{"formula": "MnFeGe2", "sg": "P4/mmm", "case": "on the lattice of MnFeSi2", "xc": "WC", "calculated electronic band gap [eV]": 0.00}
{"formula": "Y2Sc2InN5", "sg": "C2", "xc": "HSE06", "calculated electronic band gap [eV]": 1.88}
{"formula": "Kr", "sg": "Fm-3m", "case": "at 4 GPa", "xc": "r2SCAN+rVV10", "calculated electronic band gap [eV]": 8.37, "experiment": "Kr (solid) at ambient pressure: band gap 11.6 eV (ionization to conduction band bottom)"}
{"formula": "RbCu4Bi3", "sg": "P4/mmm", "xc": "HSE03", "calculated electronic band gap [eV]": 0.00}
{"formula": "AlB2-type MnB2", "sg": "P6/mmm", "xc": "AM05", "calculated electronic band gap [eV]": 0.00, "experiment": "band gap 0 eV (a metal, no gap)"}
{"formula": "RuNiCu", "sg": "Imm2", "case": "P = 7.5 GPa", "xc": "WC", "calculated electronic band gap [eV]": 0.00}
{"formula": "NaCuSe", "sg": "Cmme", "case": "-1% biaxial strain in the (001) plane", "xc": "HSE06", "calculated electronic band gap [eV]": 2.91}
{"formula": "TlSnSbBr6", "sg": "P312", "xc": "HSE06", "calculated electronic band gap [eV]": 2.80}
{"formula": "Pt3Ge", "sg": "I4/mcm", "case": "P = 6 GPa", "xc": "r2SCAN", "calculated electronic band gap [eV]": 0.00}
{"formula": "C4H5N3Se5", "sg": "P-1", "xc": "r2SCAN+D3(BJ)", "calculated electronic band gap [eV]": 1.26}
{"formula": "Ga8P7Sb", "sg": "I-42m", "case": "(001) plane strained biaxially by +0.8%", "xc": "mTASK", "calculated electronic band gap [eV]": 2.11}
{"formula": "Ge2SnSiO8", "sg": "Pmmm", "case": "-1% [001] uniaxial strain", "xc": "HSE06", "calculated electronic band gap [eV]": 3.65}
{"formula": "Mo2NiCo", "sg": "P4/mmm", "xc": "WC", "remark": "doubtful", "calculated electronic band gap [eV]": 0.00}
{"formula": "SrGa2O4", "sg": "Pnma", "case": "at the lattice parameters of CaGa2O4", "xc": "HSE06", "calculated electronic band gap [eV]": 5.25, "experiment": "unstrained SrGa2O4 (phase not stated): optical gap 4.7 eV (optical absorption)"}
{"formula": "Ba2MnO3", "sg": "P-3m1", "case": "P = 8 GPa", "xc": "HSE03", "calculated electronic band gap [eV]": 2.02}
{"formula": "Pb2Bi2S5", "sg": "P-3m1", "case": "ordering with P-3m1 symmetry, 29% of pairs unlike", "xc": "rev-vdW-DF2", "calculated electronic band gap [eV]": 0.70}
{"formula": "Ta2Se5", "sg": "Pmmn", "case": "-2% biaxial strain in the (001) plane", "xc": "GLLB-SC", "calculated electronic band gap [eV]": 1.21}
{"formula": "P4Te3S3", "sg": "Cm", "case": "at the lattice parameters of As4Te3S3", "xc": "HSE06+D3(BJ)", "remark": "doubtful: a control may not isolate what it is meant to, or may not be quite as described", "calculated electronic band gap [eV]": 0.99}
{"formula": "Rb2CaF2I2", "sg": "I4/mmm", "xc": "DD-r2SCANH", "calculated electronic band gap [eV]": 6.77}
{"formula": "KScHfTiO6", "sg": "F-43m", "xc": "QSGW", "calculated electronic band gap [eV]": 3.50}
{"formula": "Y4Ni3Pt", "sg": "P4/mmm", "case": "on the lattice of Y4Rh3Pt", "xc": "HSE06", "calculated electronic band gap [eV]": 0.00}
{"formula": "HfTaAl", "sg": "P6_3/mmc", "xc": "rVV10", "calculated electronic band gap [eV]": 0.00}
{"formula": "Hg4Te2SSe", "sg": "Cm", "case": "on the lattice of Cd4Te2SSe", "xc": "sX-LDA", "calculated electronic band gap [eV]": 0.00}
{"formula": "Ni3Zn3Ga2", "sg": "Pmmm", "xc": "HSEsol", "calculated electronic band gap [eV]": 0.00}
{"formula": "CuPt-ordered InGaSb2", "xc": "LDA", "calculated electronic band gap [eV]": 0.00, "experiment": "Ga0.5In0.5Sb (alloy, F-43m): band gap 0.43 eV"}
{"formula": "K2Ag", "sg": "P6/mmm", "xc": "PBEsol", "calculated electronic band gap [eV]": 0.00}
{"formula": "ZnCN2", "sg": "P6_3/mmc", "xc": "HSE06", "calculated electronic band gap [eV]": 3.11, "experiment": "ZnCN2 (I-42d): band gap 4.32 eV (indirect gap)"}
{"formula": "V5Ge", "sg": "P-62m", "xc": "HSE06", "calculated electronic band gap [eV]": 0.00}
{"formula": "Al5PAs4", "sg": "R-3m", "case": "+1.2% [0001] uniaxial strain", "xc": "vdW-DF-cx", "calculated electronic band gap [eV]": 0.00}
{"formula": "Cu3N", "sg": "Pm-3m", "case": "+1.6% biaxial strain in the (110) plane, other dimensions held", "xc": "PBEsol", "remark": "doubtful: the gap is so narrow that the bands may be crossed or inverted", "calculated electronic band gap [eV]": 0.08, "experiment": "unstrained Cu3N (anti-ReO3, Pm-3m): optical gap 1.92 eV (UV-vis absorption)"}
{"formula": "KNbO3", "sg": "Pm-3m", "case": "P = 4 GPa", "xc": "LAK", "calculated electronic band gap [eV]": 2.04}
{"formula": "Mo5Co", "sg": "C2/m", "xc": "HSE12s", "calculated electronic band gap [eV]": 0.00}